DFT results

GGA-PBEsol run on Ti5WMn4 (space group P4/mmm, no. 123), under 4 GPa pressure finished: average volume per atom = 13.0 Å^3/atom
GGA-PBEsol run on Mn2Co3Zn (space group P-3m1, no. 164) finished: average volume per atom = 11.0 Å^3/atom
r2SCAN+D3(BJ) run on PdN2F14 (space group I4/m), +3% biaxial strain in the (001) plane finished: average volume per atom = 12.6 Å^3/atom
MACE-MPA-0 (machine-learned potential) run on 4H-Ag (space group P63/mmc, no. 194) finished: average volume per atom = 18.0 Å^3/atom [experimental value: volume 18.04 Å³/atom (diffraction)]
DFT-LDA run on YPdAu4 (space group F-43m, no. 216) finished: average volume per atom = 18.2 Å^3/atom
r2SCAN meta-GGA run on Fe4Co3PtB4 (space group Amm2) finished: average volume per atom = 9.4 Å^3/atom
MACE-MPA-0 (machine-learned potential) run on CoAu2Ni3Si6 (space group P4mm, no. 99) (remark: doubtful: it relaxed to a cell whose proportions differ from the given one's by over 8%) finished: average volume per atom = 13.0 Å^3/atom
SevenNet-l3i5 (machine-learned potential) run on Co2Ti3O8 (space group C2/m, no. 12) finished: average volume per atom = 11.3 Å^3/atom
SevenNet-l3i5 (machine-learned potential) run on LaPdInGa2 (space group Imm2), +1.5% biaxial strain in the (100) plane finished: average volume per atom = 22.2 Å^3/atom
SOGGA run on stannite Cu2HgSnTe4, ε_[001] = +2.4%, uniaxial finished: average volume per atom = 29.3 Å^3/atom
HSE06 hybrid DFT run on SrTiIrGa (space group F-43m, no. 216) finished: average volume per atom = 17.8 Å^3/atom
MACE-MPA-0 (machine-learned potential) run on Cu3AsSeS3 (space group Cm, no. 8) finished: average volume per atom = 19.4 Å^3/atom
r2SCAN meta-GGA run on Au4AgPd (space group C2/m, no. 12) finished: average volume per atom = 17.0 Å^3/atom
PET-OMAD-S (machine-learned potential) run on Al7PBi2Sb4 (space group R3m) finished: average volume per atom = 28.5 Å^3/atom
GGA-PBEsol run on MgCd2Zn4Te7 (space group R3m, no. 160), biaxially strained by +0.75% in the (0001) plane finished: average volume per atom = 30.7 Å^3/atom
r2SCAN meta-GGA run on Zr2Ni4GaSb (space group P-3m1) finished: average volume per atom = 15.1 Å^3/atom
PET-MAD-S 1.6 (machine-learned potential) run on Rh4AuMg3 (space group P4/mmm) finished: average volume per atom = 14.9 Å^3/atom
r2SCAN+rVV10 run on C10H6Ga2F4N4 (space group C2/m, no. 12), ε_[001] = -1.5%, uniaxial finished: average volume per atom = 11.5 Å^3/atom
MACE-MPA-0 (machine-learned potential) run on BaCa3Rh6Cu2 (space group R3m), -1.2% uniaxial strain along [0001] finished: average volume per atom = 18.5 Å^3/atom
PET-OMat-S (machine-learned potential) run on TiFe2CoNi (space group P4mm, no. 99) finished: average volume per atom = 12.4 Å^3/atom
GGA-PBEsol run on Sc3GaAl3N7 (space group R3m), -1% uniaxial strain along [1-100] finished: average volume per atom = 9.7 Å^3/atom
r2SCAN meta-GGA run on LiAgAlGaS4 (space group I-4, no. 82) finished: average volume per atom = 20.7 Å^3/atom
MACE-MPA-0 (machine-learned potential) run on MgVO3 (space group Cmcm, no. 63), biaxially strained by -3% in the (010) plane finished: average volume per atom = 14.1 Å^3/atom [experimental value: unstrained MgVO3 (Cmmm): volume 13.88 Å³/atom (diffraction)]
HSE06 hybrid DFT run on YAg2In2 (space group I4/mmm, no. 139) finished: average volume per atom = 23.2 Å^3/atom